DFT results

According to r²SCAN, In2CuO4 (P4/ncc) (remark: not the ground state) has a calculated band gap of 0.24 eV.

According to PBEsol, CrMoN (P4/nmm) (lattice parameters set to NbCrN values) has a density of states within about 0.2 eV of the Fermi level of 0.572 states/eV per atom.

According to PBEsol, Pb4CaS5 (Immm) (remark: doubtful) has a mean electronic relative permittivity of 13.44 and a long-wavelength refractive index (mean over directions) of 3.666.

At the HSE06 level, gallium ferrite (FeGaO3) (P6_3/mmc) (remark: not the ground state) shows a lowest optical phonon at the zone centre (negative if imaginary) of 98.41 cm⁻¹.

At the LDA (VWN) level, MgGe3S2Se2 (R-3m) shows a calculated band gap of 0.39 eV.

At the PBEsol level, Al2ScSi2 (P-3m1) shows a density of 2.840 g/cm³, a mean distance to the nearest neighbour of 2.537 Å, a lattice constant a of 4.119 Å, a lattice constant c of 6.173 Å and a mean distance from the Sc site to its 6 nearest neighbours of 2.806 Å.

According to SevenNet-l3i5+D3(BJ) (machine-learned potential), NbCd2YO6 (R3) has a lowest optical phonon at the zone centre (negative if imaginary) of 76.74 cm⁻¹.

At the HSE06 level, GaInCdSe2Te2 (C2) (at p = 2 GPa) shows a calculated smallest direct gap of 1.857 eV.

At the PBEsol level, ZrWSi2 (P2_1/m) shows an elastic Debye temperature of 450.9 K.

According to GW (G₀W₀@r2SCAN), CdCaO2 (P4/mmm) has a calculated smallest direct gap of 2.685 eV. In the lab, Cd0.5Ca0.5O (alloy, Fm-3m) shows an optical gap of 2.83 eV.

At the r²SCAN level, LaK2RbBr6 (R3) (+1% equibiaxial strain in (0001), other strain components zero) shows a static dielectric constant of 5.4.

According to PBEsol, SnMg4S4Te (R3m) (lattice parameters set to Cd4SnS4Te values) has a lowest optical phonon at the zone centre (negative if imaginary) of 51.47 cm⁻¹.

At the WC level, AlNb2WC2 (P3m1) shows a density of states within about 0.4 eV of the Fermi level of 0.424 states/eV per atom.

According to TM, Zn2IrSr (R3m) has a calculated band gap of 0.00 eV.

At the PBEsol level, Al3Ga2As4N (R3m) shows a formation energy of -0.33 eV/atom.

At the r²SCAN level, AlB2-type zirconium diboride (remark: doubtful: two programs disagree under PBEsol) shows a resistivity at 300 K of 5.2 μΩ cm. When it is measured, the resistivity is 9.2 μΩ cm (AlB2 type, 293 K).